Calculated properties

We ran HSE06 on Sr2Ca2Ru4SiGe3 (space group I4mm) (+1.6% biaxial strain in the (001) plane) and found that its theoretical band gap is 0.00 eV.
When CdGa4O8Zn (space group C2/m, No. 12) is calculated with HSE06, the theoretical band gap is 2.73 eV.
We ran ωB97X on Cu2MgS4Si (space group I-42m, No. 121) (+0.75% (001) biaxial strain) and found that its theoretical band gap is 7.73 eV. Experimentally, unstrained Cu2MgS4Si (Pmn21) has a band gap of 3.2 eV (powder, UV/Vis/NIR diffuse reflectance).
When chalcopyrite CdGeP2 (space group I-42d, No. 122) (-3% (110) biaxial strain) is calculated with HISS, the theoretical band gap is 1.85 eV. As measured, CdGeP2 (chalcopyrite, I-42d) has a band gap of 1.72 eV (300 K, direct, undoped).
We ran HSE06 on V2Zr (space group I4/mmm, No. 139) and found that its theoretical band gap is 0.00 eV. Experimentally, V2Zr (Fd-3m) has a band gap of 0 eV (a metal, no gap).
When CuGaHfPd (space group F-43m, No. 216) is calculated with GGA-PBEsol, the theoretical band gap is 0.00 eV.
We ran B3PW91 on Ag2MgGeSeTe3 (space group Cm) and found that its theoretical band gap is 1.09 eV.
When CuRuZr4 (space group Cmmm, No. 65) (+0.5% (100) biaxial strain) is calculated with HSE06, the theoretical band gap is 0.00 eV.
When antifluorite Li2Te (space group Fm-3m) is calculated with rev-vdW-DF2, the theoretical band gap is 2.54 eV.
We ran HSEsol on Sc2GaN3 (space group P2/m) (on the lattice of Sc2AlN3) and found that its theoretical band gap is 1.57 eV.
When BiNiY (space group P63/mmc, No. 194) is calculated with PBEsol+DMFT, the theoretical band gap is 0.00 eV.
We ran MS1 on Hf2S2Se4V (space group P3m1, No. 156) (lattice parameters set to Hf2ZrS2Se4 values) and found that its theoretical band gap is 0.00 eV.
We ran ωB97X on MoO6W (space group R3m, No. 160) (+2% uniaxial deformation along [0001], cell otherwise fixed) and found that its theoretical band gap is 8.82 eV.
We ran HSE06 on CdN2Si (space group I-42d, No. 122) (at a pressure of 15 GPa) and found that its theoretical band gap is 3.52 eV.
When O4PtSi (space group Cmmm, No. 65) is calculated with optB88-vdW, the theoretical band gap is 0.00 eV.
We ran r²SCAN on In3AlAs2Sb2 (space group Cmm2) (+0.5% uniaxial strain along [010]) and found that its theoretical band gap is 0.26 eV.